Compound & Symmetry & System & Theory & Remark & Result & lab value \\
\hline
C$_{6}$H$_{7}$ClO$_{3}$ & P1 & - & HSE06+D3 & - & average volume per atom 9.5 Å^3/atom & - \\
VRh & P4/mmm & - & PET-OMat-S (machine-learned potential) & - & arithmetic mean of the Voigt and Reuss shear moduli 94.23 GPa; Young's modulus (Voigt–Reuss–Hill average) 246.3 GPa; C$_{11}$ 374.9 GPa; C$_{12}$ 92.72 GPa; C$_{13}$ 163.4 GPa; C$_{33}$ 322.7 GPa & - \\
BC2V6 & R-3 & +1% biaxial strain in the (0001) plane & BEEF-vdW & - & calculated electronic band gap 0.00 eV & - \\
Mg3HgZnS5 & R3m & +1.5% biaxial strain in the (11-20) plane, other dimensions held & HSE06 & - & calculated electronic band gap 2.14 eV & - \\
Mn$_{2}$Ga$_{5}$ & P4/mbm & -3% biaxial strain in the (001) plane & PBEsol & - & average volume per atom 13.5 Å^3/atom & unstrained Mn2Ga5 (P4/mbm): volume = 15.19 Å³/atom (293 K, diffraction) \\
LaPd$_{3}$Ge & Imma & - & r2SCAN & - & elastic-constant Debye temperature T$_{D}$ 221.7 K & - \\
wurtzite ZnTe & - & - & PET-OMat-S+D3(BJ) (machine-learned potential) & - & bulk modulus B$_{0}$ 49 GPa & ZnTe (F-43m): bulk modulus = 50.9 GPa \\
CaCu$_{2}$O$_{3}$ & Cmmm & - & HSE06 & doubtful: it includes the strain energy of another functional's geometry & ΔE$_{f}$ -1.27 eV atom⁻¹ & - \\
CoGaGe & P4/nmm & +1.2% biaxial strain in the (001) plane & LDA & doubtful & energy difference ΔE with respect to the unstrained lattice 3.613 meV per atom; ⟨σ$_{∥}$⟩ (tension positive) 3.071 GPa & - \\
wolframite-type MnMoO$_{4}$ & P2/c & - & PBEsol & not the ground state & largest atomic spin magnetic moment 4.148 μB & - \\
Ga$_{2}$BiSb & Pmm2 & - & PBEsol & - & average volume per atom 30.1 Å^3/atom & - \\
Ti$_{3}$Ag$_{2}$ & I4/mmm & - & PBEsol+SOC & - & calculated electronic band gap 0.00 eV & - \\